First-principles data

| crystal | space group | case | expt. | method | remark | result |
|---|---|---|---|---|---|---|
| NH4Br | Imm2 | - | NH4Br (P-43m): volume = 10.67 Å³/atom (diffraction) | r2SCAN | doubtful: two programs disagree under PBEsol | cell volume per atom 13 Å³/atom |
| Ga3P2As | P63mc | - | - | HSE06 | - | computed direct gap E_g,dir 1.815 eV |
| Cs2PbF6 | P-3m1 | at 4.5 GPa | - | HSE06 | - | computed energy band gap 5.9 eV |
| orthorhombic ScPt2Cd | Fmmm | - | - | HISS | - | cell volume per atom 17 Å³/atom |
| delafossite PdCoO2 | - | +1.5% uniaxial strain along [1-100], other dimensions held | - | r2SCAN | - | average nearest-neighbour interatomic distance 1.925 Å; shortest bond length from Pd to its first coordination sphere 2.004 Å; distance from Pd to its farthest first-shell neighbor 2.004 Å |
| orthorhombic Cs2AuCl | Cmcm | - | - | PET-MAD-S 1.6 (machine-learned potential) | - | ΔE_f -1.3 eV atom⁻¹ |
| Ti3AuAl2 | P4/mmm | - | - | r²SCAN+SOC | - | ΔE_f -0.5 eV atom⁻¹ |
| rhombohedral InB3As2Sb2 | R3m | - | - | PBEsol | - | min. optical phonon freq. at Γ (imag. as negative) 40.05 cm-1 |
| hexagonal Ba5PbSr2Ta4O18 | P-6 | - | - | PBEsol | - | ε_∞ (isotropic average) 4.266; mean long-wavelength refractive index 2.065; birefringence (n_e − n_o) -0.165 |
| tetragonal PdNiGe | P4/nmm | - | - | AM05 | without LO-TO splitting | top zone-centre optical mode 298 cm-1 |
| Li2Ga | Cmcm | +2% uniaxial strain along [010], other dimensions held | - | PET-MAD-S 1.6 (machine-learned potential) | without LO-TO splitting | top zone-centre optical mode 404 cm-1 |
| RuCu2Al2 | Cm | - | - | HSE06 | - | computed energy band gap 0.0 eV |
| tetragonal BeTe | P42/mnm | - | - | r2SCAN | - | ΔE_f -0.4 eV atom⁻¹ |
| RbKCu2O2 | Amm2 | - | - | MACE-MPA-0 (machine-learned potential) | - | maximum zone-centre phonon frequency ω_max of the modelled cell 593.8 cm-1; ΔE_mix vs. Cmcm KCuO and Cmcm RbCuO 5.356 meV per atom |
| tetragonal HfTi2Ga | P4/mmm | - | - | PET-MAD-S 1.6 (machine-learned potential) | - | elastic tensor component C44 61.74 GPa; Hill-averaged Poisson ratio 0.300; polycrystalline P-wave velocity 4.420 km s⁻¹; transverse elastic wave velocity in the polycrystal 2.361 km s⁻¹; Debye temperature derived from elastic moduli 303.2 K |
| MgO | - | +1.5% shear strain between [001] and [110] | - | PBEsol | - | strain energy 0.938 meV per atom; shearing stress 2.167 GPa |
| Sc2SeTe | R3m | - | - | HSE06 | - | cell volume per atom 23 Å³/atom |
| rhombohedral FrLuSe2 | R-3m | +0.8% biaxial strain in the (10-10) plane | - | r2SCAN | - | computed energy band gap 2.1 eV |
| Ca2SnPtO6 | C2/m | - | - | PBEsol | - | polycrystalline P-wave velocity 5.995 km s⁻¹; transverse elastic wave velocity in the polycrystal 3.239 km s⁻¹; Debye temperature derived from elastic moduli 473.1 K |
| Y3Ru2Cd | P4/mmm | - | - | PBEsol | without LO-TO splitting | top zone-centre optical mode 211 cm-1 |
| orthorhombic HfGe2 | Cmcm | -2% uniaxial strain along [001] | - | HSE06 | - | near-Fermi-level density of states (DOS, window half-width ≈ 0.2 eV) 0.240 states/eV per atom; strain energy 4.369 meV per atom; σ_uniaxial (tensile > 0) -4.228 GPa |
| tetragonal VGe2 | I4/mmm | - | - | HSE06 | without LO-TO splitting | top zone-centre optical mode 258 cm-1 |
| hexagonal BaAs | P-6m2 | - | - | LDA | - | ΔE_f -1.0 eV atom⁻¹ |
| trigonal ZrPtSe3Te | P3m1 | - | - | rVV10 | - | cell volume per atom 26 Å³/atom |